Computed values

- InGa4Al3N8 (Cm), B substituting for Al (site 3 of 3), 1 in 9: DFT-LDA calculated maximum bandgap in the neighbourhood of the Fermi energy 1.922 eV, calculated electronic gap between occupied and empty levels 1.922 eV
- Fr2Se3 (Cc, #9): r2SCAN0 calculated maximum bandgap in the neighbourhood of the Fermi energy 2.539 eV, calculated electronic gap between occupied and empty levels 2.539 eV
- molybdenum oxytrichloride (C2, #5), neutral O monovacancy (V_O), cell size N_atoms = 30: SCAN0 (remark: doubtful) calculated maximum bandgap in the neighbourhood of the Fermi energy 2.191 eV
- CuSiO3 (Pmma), As substituting for Cu, 1 in 6: rVV10 (remark: not the ground state) calculated maximum bandgap in the neighbourhood of the Fermi energy 1.313 eV, calculated electronic gap between occupied and empty levels 0.000 eV; vs measured: undoped CuSiO3 (dehydrated dioptase, R-3): band gap = 3.52 eV (powder, 300 K, UV-VIS reflectance)
- GaB4P4Sb (I-4), neutral Ga-on-Sb antisite, 40-atom cell: r2SCAN-L calculated maximum bandgap in the neighbourhood of the Fermi energy 0.969 eV, calculated electronic gap between occupied and empty levels 0.000 eV
- ordered Ga0.8Al0.2N (Imm2, #44), C on the N site (C_N) (next to 4 Ga), 1-in-25 replacement: HSE06 hybrid DFT calculated maximum bandgap in the neighbourhood of the Fermi energy 2.941 eV, calculated electronic gap between occupied and empty levels 0.000 eV; vs measured: Ga0.8Al0.2N (alloy, P63mc): band gap = 3.81 eV (film, photoluminescence peak)
- BeSb2Si (I-42d, #122), Ga on the Si site (Ga_Si), 1-in-8 replacement: GGA-PBEsol calculated maximum bandgap in the neighbourhood of the Fermi energy 0.235 eV, calculated electronic gap between occupied and empty levels 0.000 eV
- calcium orthovanadate (C2/m, #12), Ge on the vanadium site (Ge_V), 1-in-8 replacement: HSE06 hybrid DFT calculated maximum bandgap in the neighbourhood of the Fermi energy 3.123 eV, calculated electronic gap between occupied and empty levels 2.043 eV, total spin moment per cell 1 μ_B, maximum site-projected spin moment 0.767 μ_B; vs measured: undoped Ca3V2O8 (R3c): band gap = 3.55 eV (powder, UV-vis diffuse reflectance)
- barium metaniobate (Pbam, #55): DD-RSH-CAM calculated maximum bandgap in the neighbourhood of the Fermi energy 5.167 eV, calculated electronic gap between occupied and empty levels 5.167 eV; vs measured: BaNb2O6 (C2221): band gap = 3.77 eV (powder, diffuse reflectance)
- calcium hexafluorozirconate (Cmme, #67), neutral antisite Ca on the Zr sublattice (Ca_Zr), cell size N_atoms = 32: r2SCAN50 (remark: doubtful: the cell's symmetry or starting geometry may have kept it from a lower structure) calculated maximum bandgap in the neighbourhood of the Fermi energy 8.093 eV, calculated electronic gap between occupied and empty levels 2.564 eV, maximum site-projected spin moment 0.491 μ_B
- ordered In0.8Al0.2As (I-4, #82): evGW0@r2SCAN calculated maximum bandgap in the neighbourhood of the Fermi energy 0.747 eV, calculated electronic gap between occupied and empty levels 0.747 eV
- BaBiO6SbSr (R3, #146): HSE06 hybrid DFT calculated maximum bandgap in the neighbourhood of the Fermi energy 3.116 eV, calculated electronic gap between occupied and empty levels 3.116 eV
- double perovskite Ba2InO6Sb, P on the Sb site (P_Sb), 1-in-4 replacement: DD-RSH-CAM calculated maximum bandgap in the neighbourhood of the Fermi energy 2.967 eV, calculated electronic gap between occupied and empty levels 2.967 eV
- Cd2SeTe2Zn (P3m1, #156), Br on the Se site (Br_Se) (next to 3 Cd and 1 Zn), 1-in-6 replacement: HSE06 hybrid DFT calculated maximum bandgap in the neighbourhood of the Fermi energy 0.678 eV, calculated electronic gap between occupied and empty levels 0.000 eV
- Mo2SSe2Te, sheet: r2SCAN meta-GGA calculated maximum bandgap in the neighbourhood of the Fermi energy 1.413 eV, calculated electronic gap between occupied and empty levels 1.413 eV
- CsFeMo2O8 (P-3, #147): HSE06 hybrid DFT (remark: not the ground state) calculated maximum bandgap in the neighbourhood of the Fermi energy 3.626 eV, calculated electronic gap between occupied and empty levels 3.626 eV, maximum site-projected spin moment 4.213 μ_B
- Al2CS (P-4m2, #115), In on the Al site (In_Al), 1-in-16 replacement: revTPSS calculated maximum bandgap in the neighbourhood of the Fermi energy 0.449 eV, calculated electronic gap between occupied and empty levels 0.449 eV
- zinc metavanadate (Amm2, #38), neutral interstitial Zn (Zn_i), cell size N_atoms = 36: PBEsol+U (remark: doubtful) calculated maximum bandgap in the neighbourhood of the Fermi energy 0.628 eV; vs measured: undoped ZnV2O6 (C2/m): band gap = 2.09 eV (powder, diffuse reflectance)
- Ra2PbTeO6 (Fm-3m), Bi substituting for Pb, 1 in 4: r2SCAN meta-GGA calculated maximum bandgap in the neighbourhood of the Fermi energy 1.595 eV, calculated electronic gap between occupied and empty levels 0.000 eV
- Ge4S3Se5Sn4 (Pm, #6), Cl on the Se site (Cl_Se) (site 4 of 5), 1-in-10 replacement: vdW-DF3-opt1 calculated maximum bandgap in the neighbourhood of the Fermi energy 0.611 eV, calculated electronic gap between occupied and empty levels 0.000 eV
- ilmenite-type magnesium metasilicate: HSE06 hybrid DFT calculated maximum bandgap in the neighbourhood of the Fermi energy 8.136 eV, calculated electronic gap between occupied and empty levels 8.136 eV; vs measured: MgSiO3 (enstatite, Pbca): band gap = 8.8 eV (300 K, normal-incidence specular reflectance)
- magnesium orthovanadate (Cmce, #64), Ca on the Mg site (Ca_Mg) (site 2 of 2), 1-in-6 replacement: DD-RSH-CAM calculated maximum bandgap in the neighbourhood of the Fermi energy 6.949 eV, calculated electronic gap between occupied and empty levels 6.949 eV; vs measured: undoped Mg3V2O8 (Cmce): optical gap = 3.85 eV (fundamental absorption boundary, optical absorption)
- MgO3V (Cmcm, #63), Ca on the Mg site (Ca_Mg), 1-in-6 replacement: r2SCAN+rVV10 (remark: doubtful) calculated maximum bandgap in the neighbourhood of the Fermi energy 2.120 eV
- pyrochlore calcium pyroniobate, Y on the Ca site (Y_Ca), 1-in-8 replacement: DSH calculated maximum bandgap in the neighbourhood of the Fermi energy 3.323 eV, calculated electronic gap between occupied and empty levels 0.000 eV; vs measured: undoped Ca2Nb2O7 (phase not stated): band gap = 4.3 eV (powder)